Calculated properties

When NaHClBr (space group Cm) is calculated with r²SCAN+D3(BJ) (remark: without LO-TO splitting), the maximum zone-center phonon frequency (no LO-TO splitting) is 1249 cm^-1. We ran DFT (PBEsol) on Zr2WNi (space group P4/mmm) (remark: without LO-TO splitting) and found that its maximum zone-center phonon frequency (no LO-TO splitting) is 231 cm^-1. We ran PET-OMat-S (machine-learned potential) on TiGeAs (space group I4mm) (remark: without LO-TO splitting) and found that its maximum zone-center phonon frequency (no LO-TO splitting) is 234 cm^-1. We ran optB88-vdW on Sr2PtH4 (space group I4/mmm) (remark: without LO-TO splitting) and found that its maximum zone-center phonon frequency (no LO-TO splitting) is 1981 cm^-1. We ran DFT (r2SCAN) on rutile vanadium(IV) oxide (+1.5% biaxial strain in the (110) plane, other dimensions held) (remark: without LO-TO splitting) and found that its maximum zone-center phonon frequency (no LO-TO splitting) is 603 cm^-1. As measured, unstrained VO2 (low-temperature phase, P21/c) has a highest zone-centre phonon of 710 cm⁻¹ (infrared-active, E perpendicular to a_m, infrared spectroscopy). We ran DFT (PBEsol) on Sc2Zr3N4 (space group P-3m1) (remark: without LO-TO splitting) and found that its maximum zone-center phonon frequency (no LO-TO splitting) is 562 cm^-1. When Rb3ClBr2 (space group P-3m1) is calculated with hybrid DFT (HSE06) (remark: without LO-TO splitting), the maximum zone-center phonon frequency (no LO-TO splitting) is 132 cm^-1. We ran DFT (PBEsol) on CdIr2Ge2 (space group I4/mmm) (remark: without LO-TO splitting) and found that its maximum zone-center phonon frequency (no LO-TO splitting) is 336 cm^-1. We ran DFT (PBEsol) on HfCu4ZnAl2 (space group P4/mmm) (remark: without LO-TO splitting) and found that its maximum zone-center phonon frequency (no LO-TO splitting) is 300 cm^-1. When Mg2Si (space group Fm-3m) (+1.5% biaxial strain in the (110) plane) is calculated with DFT (PBEsol) (remark: without LO-TO splitting), the maximum zone-center phonon frequency (no LO-TO splitting) is 279 cm^-1. In the lab, unstrained Mg2Si (Fm-3m) shows a highest zone-centre phonon of 267 cm⁻¹ (at 300 K). We ran hybrid DFT (HSE06) on ordered YSc0.5Ga0.5N2 (space group Pmmm) (remark: without LO-TO splitting) and found that its maximum zone-center phonon frequency (no LO-TO splitting) is 656 cm^-1. We ran vdW-DF2 on ordered ZnSe0.5Te0.5 (space group P4/mmm) (remark: without LO-TO splitting) and found that its maximum zone-center phonon frequency (no LO-TO splitting) is 139 cm^-1. When In3Al2P3As2 (space group Imm2) is calculated with DFT (PBEsol) (remark: without LO-TO splitting), the maximum zone-center phonon frequency (no LO-TO splitting) is 406 cm^-1. We ran PET-OMat-S (machine-learned potential) on BaZn3Al (space group I4mm) (remark: without LO-TO splitting) and found that its maximum zone-center phonon frequency (no LO-TO splitting) is 227 cm^-1. We ran DFT (r2SCAN) on CuGaSe2 (space group P-4m2) (remark: without LO-TO splitting) and found that its maximum zone-center phonon frequency (no LO-TO splitting) is 261 cm^-1. Experiment gives CuGaSe2 (chalcopyrite, I-42d) a highest zone-centre phonon of 273 cm⁻¹ (single crystal, E mode, Raman). When CdZnIn4O8 (space group R3m) (+1.6% biaxial strain in the (0001) plane) is calculated with DFT (PBEsol) (remark: without LO-TO splitting), the maximum zone-center phonon frequency (no LO-TO splitting) is 596 cm^-1.